Within PBE+D3(BJ), gallium telluride (R3m, #160) is found to have a softest optical mode frequency at q = 0 (negative if unstable) of 44.57 cm^-1. Within r²SCAN, La2Ag3Pd3Al4 (Amm2) is found to have an average DOS within approximately ±0.4 eV of the Fermi level of 0.495 states/eV per atom. ordered In$_{0.5}$Al$_{1.5}$O$_3$ (Cm, #8) was studied in HSE06@PBE, where its calculated direct band gap equals 4.288 eV. LaLuAl$_2$O$_6$ (R32, #155) (-1.2% equibiaxial strain in (0001)) was studied in PBEsol, where its strain perpendicular to the (0001) plane equals 0.629 %. Within PBE, ordered W$_{0.2}$Mo$_{0.8}$C (Amm2, #38) is found to have an average DOS within approximately ±0.2 eV of the Fermi level of 0.203 states/eV per atom. Within PBEsol, ordered In$_{0.5}$Ga$_{0.5}$P (Cm, #8) (+1% equibiaxial strain in (001)) is found to have a maximum first-shell In–neighbour separation r$_{max}$ of 2.571 angstrom and a strain perpendicular to the (001) plane of -0.814 %. Au$_2$BiScO$_4$ (P$\bar{3}$m1, #164) was studied in PBEsol, where its directionally averaged hole effective mass (harmonic mean) equals 1.317 mₑ. MgCdTe2 (P4/mmm) (-1% uniaxial strain along [001]) was studied in r²SCAN (remark: without LO-TO splitting), where its highest optical phonon frequency at Γ equals 156 cm^-1. In$_2$AlAs$_3$ (P3m1, #156) was studied in B3LYP, where its calculated direct band gap equals 1.301 eV. SrZrSe3 (P63/mmc) was studied in PBEsol, where its volume equals 26 Å^3/atom. cubic calcium zirconate was studied in MACE-MPA-0 (machine-learned potential), where its E$_{form}$ equals -3.2 eV atom⁻¹. Experiment gives CaZrO3 (Pnma) a formation enthalpy of -1776 kJ/mol, or -3.682 eV/atom (powder, 298.15 K, hydrofluoric acid solution calorimetry). Ge2Si (I4/mmm) was studied in LAK (remark: doubtful: it includes the strain energy of another functional's geometry), where its ΔE relative to Imm2 equals 775.1 meV/atom. Within PBEsol, Ni$_2$AlAs (Pmc2$_1$, #26) (+1% equibiaxial strain in (100)) is found to have an a-axis length of 3.522 angstrom, a b-axis lattice constant of 5.624 angstrom, a c of 5.304 angstrom, a D$_{calc}$ of 6.932 g/cm³, an average nearest-neighbor distance ⟨d$_{NN}$⟩ of 2.341 angstrom and a shortest center-to-vertex distance in the Al coordination polyhedron of 2.376 angstrom. La$_2$NiAlO$_6$ (R$\bar{3}$, #148) was studied in PBE, where its net magnetic moment μ equals 0.1 μB per atom. TaZrW2 (P2/m) was studied in AM05 (remark: doubtful: it includes the strain energy of another functional's geometry), where its E$_{form}$ equals 0.1 eV atom⁻¹. tellurium (Pmma, #51) was studied in PW91 (remark: doubtful), where its mean Fermi speed equals 11.14 10⁵ m/s. ordered BaI$_{0.25}$Cl$_{1.75}$ (Pm, #6) was studied in PET-OMat-S (machine-learned potential), where its E$_{form}$ equals -2.6 eV atom⁻¹. Within RPBE, CdHfSi2O7 (C2) (remark: doubtful: it includes the strain energy of another functional's geometry) is found to have an E$_{form}$ of -2.7 eV atom⁻¹. Within SevenNet-0 (machine-learned potential), TiTaMo2 (Imm2) (+3% biaxial strain in the (100) plane) is found to have a volume of 17 Å^3/atom. Within PBEsol, Hg5Se4Te (I-4m2) (+2% uniaxial strain along [001]) is found to have an a-axis length of 4.377 angstrom, a c of 31.36 angstrom, a D$_{calc}$ of 7.996 g/cm³, an average nearest-neighbor distance ⟨d$_{NN}$⟩ of 2.680 angstrom, a shortest center-to-vertex distance in the Te coordination polyhedron of 2.793 angstrom and a maximum first-shell Te–neighbour separation r$_{max}$ of 2.793 angstrom. A nanosheet of ordered PtS$_{0.5}$Se$_{1.5}$ (under an in-plane biaxial strain of +2.4%) was studied in PBE (remark: doubtful), where its VBM depth below vacuum equals 5.9 eV. BaSr$_2$Ti$_3$O$_9$ (P4/mmm, #123) was studied in PBE, where its volume equals 13 Å^3/atom. PtCoPd (I4mm, #107) was studied in EAM (force field), where its softest optical mode frequency at q = 0 (negative if unstable) equals 108.5 cm^-1. Within PBEsol, RuCoSi$_4$ (R$\bar{3}$m, #166) is found to have a volume of 14 Å^3/atom. BaCaTiO$_4$ (I4mm, #107) was studied in rigid-ion Morse (force field), where its softest optical mode frequency at q = 0 (negative if unstable) equals 92.06 cm^-1. Within mBJ, ordered Cd$_{0.2}$Zn$_{0.8}$S (I$\bar{4}$m2, #119) is found to have a directionally averaged hole effective mass (harmonic mean) of 0.566 mₑ. MnPtGa (P6$_3$/mmc, #194) (-1.6% equibiaxial strain in (0001)) was studied in LDA, where its strain perpendicular to the (0001) plane equals 1.325 %. ZrW$_2$MoN$_4$ (P2/m, #10) was studied in PET-OMAD-S (machine-learned potential), where its bulk modulus K equals 327 GPa. Within PBE, Nd$_2$Zn$_3$Tl$_3$ (Pmmm, #47) (+1.6% biaxial (010) strain at constant perpendicular cell length) is found to have a net magnetic moment μ of 1.0 μB per atom. Within PBE, ordered InP$_{0.5}$Sb$_{0.5}$ (R3m, #160) (fixed In$_2$PAs cell) is found to have an electronic density of states at the Fermi level N(E$_F$) of 0.029 states/eV per atom. TiNbS$_4$ (P2$_1$/c, #14) was studied in LDA, where its average DOS within approximately ±0.4 eV of the Fermi level equals 0.476 states/eV per atom. Within LDA, a sheet of C (-0.5% biaxial strain in its plane) is found to have an E$_{vac}$ − E$_F$ of 4.6 eV.